compound, symmetry, system, method, remark, result, expt.
Au2Se4SnZn, C2, -, DFT-PBEsol, -, lattice parameter a 8.374 Å; unit-cell edge length b 11.61 Å; lattice parameter c 5.922 Å; mass density 7.291 g cm⁻³; mean nearest-neighbour distance 2.502 Å, -
GeSSeSn, Pmm2, -, DFT-PBE, -, average volume per atom 25.2 Å^3/atom, -
CdO6Sc2Zn2, R3m, -, MACE-MPA-0+D3(BJ) (machine-learned potential), -, Hill shear modulus 34.82 GPa; Young's modulus (Voigt–Reuss–Hill average) 96.00 GPa; elastic modulus C11 195.4 GPa; elastic modulus C12 121.2 GPa; elastic modulus C13 83.43 GPa; elastic modulus C33 217.7 GPa, -
F4NaY, R-3m, +0.5% strain applied along the [0001] axis, DFT-PBE, -, mean transverse strain ε_trans -0.076 %, -
NbO4Y, P-4m2, 8 GPa, MACE-MPA-0 (machine-learned potential), -, average volume per atom 11.3 Å^3/atom, NbO4Y (C2/c) at ambient pressure: volume 12.22 Å³/atom (diffraction)
O6PbSr2Zr, P4/mmm, -, DFT (LDA), -, mass density 6.657 g cm⁻³; mean nearest-neighbour distance 2.225 Å; lattice parameter a 5.847 Å; lattice parameter c 4.157 Å; mean distance between the strontium site and the 12 closest atoms 2.929 Å, -
Ga2MnTi, Cmmm, "ε_biax = +2.25% in the (001) plane, all other strains zero", SevenNet-l3i5 (machine-learned potential), -, total energy per atom referenced to zero strain 8.169 meV/atom; mean in-plane stress (negative in compression) 3.721 GPa, -
O8TaW3, Pmmm, -, DFT (LDA), doubtful: it includes the strain energy of another functional's geometry, formation energy from the elements -2.50 eV/atom, -
Cd4MnS5, P3m1, -, DFT-r2SCAN, -, maximum atom-resolved spin moment 4.451 Bohr magnetons, -
Na2Sb2O3S3, R3, -, DFT (LDA), doubtful: it includes the strain energy of another functional's geometry, formation energy from the elements -1.01 eV/atom, -
GeS4Si, I-4, -, DFT-PBE, -, electron effective mass 0.81 m_e, -
spinel O4V3, -, -2.4% equibiaxial strain in (001), AM05, -, density of states N(E) averaged over approximately EF ± 0.4 eV 0.873 states/eV per atom; spin polarisation in the vicinity of the Fermi level 58.29 %; maximum atom-resolved spin moment 2.166 Bohr magnetons, -
AlIn2Ga3N6, Cm, "+1.5% uniaxial strain along [100], other dimensions held", DFT-PBE, -, electron effective mass 0.12 m_e, -
WMoSe4, P-6m2, -2.4% biaxial strain in the (0001) plane, DFT (LDA), -, total energy per atom referenced to zero strain 18.37 meV/atom; mean in-plane stress (negative in compression) -6.343 GPa, -
WZ InP, -, -, DFT-PBE, -, lattice parameter a 4.208 Å; lattice parameter c 6.905 Å; mass density 4.572 g cm⁻³; mean nearest-neighbour distance 2.579 Å, "InP (P63mc): a = 4.142, c = 6.801 Å (nanostructure, X-ray diffraction); InP (cubic, F-43m): density 4.79 g/cm³"
SbTeTh, P4/nmm, +1% equibiaxial strain in (100), DFT-PBEsol, -, total energy per atom referenced to zero strain 1.397 meV/atom; mean in-plane stress (negative in compression) 0.853 GPa, -